MACE-MPA-0 (machine-learned potential) predicts that PtCu5 in Cmmm has a volume of 13 Å³/atom. GFN1-xTB (tight binding) gives zinc blende AlAs a volume of 22 Å³/atom. As measured, it has a volume of 22.67 Å³/atom (diffraction).